r2SCAN run on PdSn [Cmcm] finished: lowest optical phonon frequency at Γ (imaginary shown as negative) = 66.72 cm^-1
BEEF-vdW run on Li3SbSe3S [Cm] finished: computed band-gap energy = 1.46 eV
PET-OMAD-S (machine-learned potential) run on LaPtGa3 [I4mm] (remark: without LO-TO splitting) finished: highest phonon wavenumber at q = 0 (without LO–TO splitting) = 224 cm^-1
r2SCAN+SOC run on Au2ZnGeSe4 [I-42m] finished: E_f = -0.21 eV atom⁻¹
r2SCAN run on platinum monoboride [P-3m1] (remark: without LO-TO splitting) finished: highest phonon wavenumber at q = 0 (without LO–TO splitting) = 666 cm^-1
r2SCAN run on wurtzite gallium monophosphide [P6_3mc], +0.5% isotropic strain within the (11-20) plane finished: unit-cell parameter a = 3.854 angstrom, c lattice constant = 6.368 angstrom, ρ = 4.097 g/cc, average nearest-neighbor distance = 2.361 angstrom, shortest bond length from P to its first coordination sphere = 2.361 angstrom, d_max from P to its first coordination shell = 2.378 angstrom [observed: GaP (P63mc): a = 3.842, c = 6.335 Å (nanostructure, synchrotron X-ray diffraction); unstrained GaP (F-43m): density 4.129 g/cm³ (300 K)]
AM05 run on Co2TaSi2 [I4/mmm] (remark: without LO-TO splitting) finished: highest phonon wavenumber at q = 0 (without LO–TO splitting) = 585 cm^-1
HSE06 run on HfRh2Co [P4/mmm] finished: lowest optical phonon frequency at Γ (imaginary shown as negative) = 136.2 cm^-1
r2SCAN run on CsGeO6I [P312] finished: lowest optical phonon frequency at Γ (imaginary shown as negative) = 53.73 cm^-1, average high-frequency dielectric constant = 2.904, directionally averaged long-wavelength refractive index = 1.704, birefringence (n_e − n_o) = -0.182
r2SCAN run on VMoP2 [Pmm2], (1+1) SL finished: density of states within about 0.4 eV of the Fermi energy = 0.498 states/eV per atom, intraband plasma frequency ω_p (isotropic average) = 4.029 eV, product of resistivity and electron mean free path, averaged over directions = 12.81 10⁻¹⁶ Ω m²
r2SCAN run on PtNO2F6 [Cmmm], at p = 1.5 GPa finished: density of states within about 0.2 eV of the Fermi energy = 0.542 states/eV per atom, DOS spin polarization near E_F = -94.51 %, max. atomic spin moment m_s = 0.415 Bohr magnetons
SCAN+rVV10 run on VMn2Al [Fm-3m] (remark: doubtful) finished: density of states within about 0.2 eV of the Fermi energy = 0.400 states/eV per atom, ⟨v_F⟩ = 4.517 10⁵ m/s, DOS spin polarization near E_F = 12.39 %, max. atomic spin moment m_s = 3.256 Bohr magnetons [observed: ordered moment 1.5 μB (for Mn, give or take 0.3, by neutron diffraction)]
r2SCAN run on AlB2 [P6/mmm] finished: mean atomic volume = 8.4 Å³ per atom
r2SCAN+D3(BJ) run on Sn3Ge2Pb [I-4m2] finished: E_f = 0.11 eV atom⁻¹
r2SCAN run on Cd3HgZn3Te7 [R3m] (remark: without LO-TO splitting) finished: highest phonon wavenumber at q = 0 (without LO–TO splitting) = 191 cm^-1
PBEsol run on Heusler TiRu2Sn finished: lowest optical phonon frequency at Γ (imaginary shown as negative) = 212.1 cm^-1
r2SCAN run on Na3H2F [P-3m1] finished: static dielectric constant ε_0 = 6.9
r2SCAN run on cadmium aluminum selenide [P-42m], lattice parameters set to CuAl2Se4 values finished: average nearest-neighbor distance = 2.398 angstrom, Cd-site bond length averaged over the 4 nearest neighbours = 2.562 angstrom
r2SCAN+rVV10 run on CBiO3 [R-3m] finished: mean atomic volume = 13.3 Å³ per atom
PBEsol run on Mg6Ag2Pd [P-3m1] finished: electron-phonon resistivity at 300 K = 5.7 μΩ·cm
PBEsol run on PbSnSSe [P2/m], +1.6% isotropic strain within the (010) plane finished: mean atomic volume = 26.5 Å³ per atom
LDA run on TiCu2Al [Fm-3m], +3% uniaxial strain along [110] finished: mean atomic volume = 13.0 Å³ per atom [observed: unstrained TiCu2Al (Fm-3m): volume 13.66 Å³/atom (diffraction)]
MACE-MPA-0+D3(BJ) (machine-learned potential) run on ordered Ga0.75Al0.25As0.5Sb0.5 [Pmm2] (remark: without LO-TO splitting) finished: highest phonon wavenumber at q = 0 (without LO–TO splitting) = 328 cm^-1
LDA run on H4SnAs2F2 [C2/m] (remark: without LO-TO splitting) finished: highest phonon wavenumber at q = 0 (without LO–TO splitting) = 2186 cm^-1